Calculated properties

Compound  Symmetry  System  Method  Remark  Result  experimental value
Sc₅Ga₃N₈  C222  -  DD-RSH-CAM  -  calculated minimum vertical band gap 2.352 eV; median energy of optical transitions 6.917 eV  -
Sb₂O₃  P2₁/m  -  r2SCAN+D3(BJ)  doubtful  reciprocal of the direction-averaged inverse hole effective mass 1.190 m0  -
SnY₄S₇  P3̄m1  under an applied pressure of 0.5 GPa  DFT (LDA)  -  calculated bandgap energy 1.3 eV  -
NaBrF₆  R3̄m  -  DFT (LDA)  doubtful  electron effective mass 2.27 m0  -
Y₃CuO  P4/mbm  -  DFT-r2SCAN  -  V/N 20 A^3/atom  -
NbNi₃Ge₂  P6₃/mmc  -  PET-OMat-S (machine-learned potential)  -  bulk elastic modulus 178 GPa  -
TiMo₂S₂Se₄  P3m1  ε_[11̄00] = -1%, uniaxial  r2SCAN+D3(BJ)  -  unit cell dimension a 3.289 angstrom; unit cell dimension c 19.46 angstrom; ρ 5.609 g/cm^3; mean nearest-neighbour (NN) spacing 2.486 angstrom; minimum first-shell distance around S 2.420 angstrom; maximum distance from S to its first-shell neighbors 2.430 angstrom  -
Sn₄PbTe₅  I4/m  -  PET-OMAD-S (machine-learned potential)  -  formation energy from the elements -0.3 eV atom⁻¹  -
SnHg₂STe₂  P3̄m1  -  DFT-HSE06  doubtful: it includes the strain energy of another functional's geometry  formation energy from the elements -0.1 eV atom⁻¹  -
BaCoZn₃  Pm3̄m  -  SevenNet-l3i5 (machine-learned potential)  -  V/N 22 A^3/atom  -
TlTaF₆  R3̄  -  DFT-HSE06  doubtful: it relaxed to a cell whose proportions differ from the given one's by over 8%  V/N 26 A^3/atom  -
gamma-MgH2  Pbcn  -  r2SCAN+D4  -  electron effective mass 0.53 m0  -
InAl₃SbAs₃  Pmm2  -  evGW0@r2SCAN  -  calculated minimum vertical band gap 1.705 eV  -
fcc Ar  -  -  WC  -  calculated minimum vertical band gap 8.783 eV  band gap 14.2 eV (exciton series limit in absorption and reflection)
CaIrFeGe₂  I4̄m2  -  DFT-r2SCAN  -  DOS within ~0.2 eV of EF 0.541 states/eV per atom; degree of spin polarisation around EF -12.59 %; maximum local spin moment 2.753 Bohr magnetons  -
Pb₂Hg₃Se₂Te₃  C2/m  -  r2SCAN-L  -  DOS within ~0.2 eV of EF 0.126 states/eV per atom  -